Calculations on tetragonal Ge1 Hf1 O4 in No. 115 with GGA-PBE yield a calculated E_g (direct) of 1.086 eV.

With GGA-PBE, we obtain for Fe5B2Si in I4/mcm a magnetic moment per atom of 1.1 μB/atom. As measured, it has a saturation moment per atom of 1.169 μB (tetragonal Cr5B3-type, powder, 10 K, M(H) magnetisation).

With PET-OMAD-S (machine-learned potential), we obtain for monoclinic Ge11 Si1 in No. 8 a lowest optical-branch frequency at the BZ center (negative for an imaginary mode) of 54.81 cm⁻¹.

Calculations on Ag2PbPBr in Cmmm with SCAN yield a N(E) within ~0.2 eV of E_F of 0.303 states/eV per atom.

With GGA-PBE, we obtain for triclinic Al1 As2 Li3 Mo2 O14 in No. 2 an average volume per atom of 12 Å3/atom. Measurements on Al1 As2 Li3 Mo2 O14 (P-1) find a volume of 11.31 Å³/atom (298 K, diffraction).

With DFT-LDA, we obtain for tetragonal lead zirconium tin oxide (Pb3Zr2SnO9) in No. 123 (under 3 GPa) an average volume per atom of 14 Å3/atom.

Calculations on orthorhombic Nb-Ta-Ru-Co compound NbTaRuCo5 in No. 25 with MACE-MPA-0 (machine-learned potential) yield a compression modulus of 241 GPa.

With SevenNet-l3i5 (machine-learned potential), we obtain for tetragonal lanthanum lead tin oxide (La2PbSnO6) in No. 123 an average volume per atom of 16 Å3/atom.

Calculations on a sheet of Cd1 H2 O2 with GGA-PBEsol yield an effective mass of electrons of 0.43 m₀.

With r2SCAN meta-GGA, we obtain for monoclinic hafnium titanium iridium silicide (HfTi2IrSi4) in No. 6 an E_form of -0.6 eV per atom.

With r2SCAN meta-GGA, we obtain for LiPbSi in P63/mmc (on the lattice of LiPbGe) (remark: doubtful) a N(E) within ~0.2 eV of E_F of 0.395 states/eV per atom.

With PBE+U, we obtain for trigonal potassium nickel tungsten oxide (KNiW2O8) in No. 164 an average volume per atom of 18 Å3/atom.